Computed values

| Crystal | Symmetry | Case | Theory | Remark | Top optical phonon [cm⁻¹] | experiment |
|---|---|---|---|---|---|---|
| WSSe | - | isolated sheet, both in-plane lattice constants changed by -2% | GFN1-xTB (tight binding) | without LO-TO splitting | 432 | - |
| monoclinic TiV₃O₈ | C2/m, no. 12 | - | PBEsol | without LO-TO splitting | 713 | - |
| orthorhombic Nb₃TiO₈ | Cmmm, no. 65 | - | SevenNet-0 (machine-learned potential) | without LO-TO splitting | 623 | - |
| lonsdaleite germanium | - | uniaxial [112̄0] strain of -1.5% | PBE | without LO-TO splitting | 286 | unstrained Ge (4-layer polytype, P63/mmc): highest zone-centre phonon = 299 cm⁻¹ (powder, Raman) |